cubic perovskite CsCdCl3
functional: r2SCAN
density: 4.014 g/cm³
mean distance to the nearest neighbour: 2.848 Å
lattice constant a: 5.260 Å
mean distance from the Cd site to its 6 nearest neighbours: 2.630 Å
experiment: a = 5.2 Å (diffraction); CsCdCl3 (P63/mmc): density = 3.96 g/cm³ (single crystal, measured density)

orthorhombic CaFeSn2 (space group Cmcm, orthorhombic)
functional: r2SCAN
density: 5.605 g/cm³
mean distance to the nearest neighbour: 2.751 Å
lattice constant a: 4.754 Å
lattice constant b: 17.29 Å
lattice constant c: 4.806 Å
mean distance from the Sn site to its first shell of neighbours: 2.671 Å

orthorhombic SnW3Se8 (space group Imm2, orthorhombic)
functional: r2SCAN+D3(BJ)
density: 8.151 g/cm³
mean distance to the nearest neighbour: 2.552 Å
lattice constant a: 3.364 Å
lattice constant b: 25.76 Å
lattice constant c: 6.122 Å
mean distance from the Sn site to its 6 nearest neighbours: 2.690 Å

orthorhombic MoTiSe4 (space group Cmmm, orthorhombic)
functional: r2SCAN
density: 5.757 g/cm³
mean distance to the nearest neighbour: 2.493 Å
lattice constant a: 8.671 Å
lattice constant b: 8.815 Å
lattice constant c: 3.469 Å
mean distance from the Mo site to its 6 nearest neighbours: 2.522 Å

LuPdAl (space group Pnma)
functional: PBEsol
density: 9.230 g/cm³
mean distance to the nearest neighbour: 2.640 Å
lattice constant a: 6.661 Å
lattice constant b: 4.351 Å
lattice constant c: 7.656 Å
mean distance from the Lu site to its 11 nearest neighbours: 3.054 Å

cubic Pd (space group Fm-3m, cubic)
functional: r2SCAN
density: 11.79 g/cm³
mean distance to the nearest neighbour: 2.767 Å
lattice constant a: 3.914 Å
shortest distance from Pd to another atom: 2.767 Å
experiment: density = 12.1 g/cm³ (fcc (A1)), a = 3.882 Å (fcc, 293 K)

trigonal Sn3Ta2SSe9 (space group P3m1, trigonal)
functional: r2SCAN+rVV10
density: 6.641 g/cm³
mean distance to the nearest neighbour: 2.647 Å
lattice constant a: 3.686 Å
lattice constant c: 31.04 Å
mean distance from the Ta site to its 6 nearest neighbours: 2.633 Å

orthorhombic CaAg2GeO4 (space group I222, orthorhombic)
functional: r2SCAN
density: 5.760 g/cm³
mean distance to the nearest neighbour: 1.988 Å
lattice constant a: 6.069 Å
lattice constant b: 6.105 Å
lattice constant c: 6.107 Å
mean distance from the Ca site to its 4 nearest neighbours: 2.384 Å

V4Se7S (space group P3m1), spins alternating (0001) planes
functional: r2SCAN+D3(BJ)
density: 5.473 g/cm³
mean distance to the nearest neighbour: 2.410 Å

IrRu7 (space group Fm-3m)
functional: PBEsol
density: 13.90 g/cm³
mean distance to the nearest neighbour: 2.668 Å
lattice constant a: 7.547 Å
mean distance from the Ru site to its 12 nearest neighbours: 2.668 Å

triclinic MoSeTe (space group P-1, triclinic)
functional: rev-vdW-DF2
density: 7.120 g/cm³
mean distance to the nearest neighbour: 2.618 Å
lattice constant a: 3.304 Å
lattice constant b: 6.297 Å
lattice constant c: 7.057 Å
mean distance from the Mo site to its 9 nearest neighbours: 2.774 Å

LuZr8 (space group P6/mmm)
functional: r2SCAN
density: 7.089 g/cm³
mean distance to the nearest neighbour: 2.953 Å
lattice constant a: 8.759 Å
lattice constant c: 3.190 Å
mean distance from the Lu site to its 14 nearest neighbours: 3.339 Å

cubic Ti3Sn (space group Pm-3m, cubic), -1.2% (110) biaxial strain
functional: r2SCAN
density: 6.176 g/cm³
mean distance to the nearest neighbour: 2.902 Å
shortest distance from Sn to its first shell of neighbours: 2.902 Å
longest distance from Sn to its first shell of neighbours: 2.960 Å
strain normal to the (110) plane: 0.779 %
experiment: unstrained Ti3Sn (P63/mmc): density = 6 g/cm³

AuAlSnSe4 (space group C2), C2 order
functional: PBEsol
density: 6.026 g/cm³
mean distance to the nearest neighbour: 2.444 Å
lattice constant a: 8.009 Å
lattice constant b: 11.22 Å
lattice constant c: 12.76 Å
β of the conventional cell: 108.3 °

LaMnSiN (space group P4/nmm), spins alternating (001) planes
functional: PBEsol
density: 6.434 g/cm³
mean distance to the nearest neighbour: 2.092 Å

PuAsTe (space group P4/nmm)
functional: PBEsol
density: 10.34 g/cm³
mean distance to the nearest neighbour: 2.971 Å
lattice constant a: 4.070 Å
lattice constant c: 8.656 Å
mean distance from the Pu site to its 9 nearest neighbours: 3.047 Å
experiment: a = 4.266, c = 9.067 Å (ZrSiS type)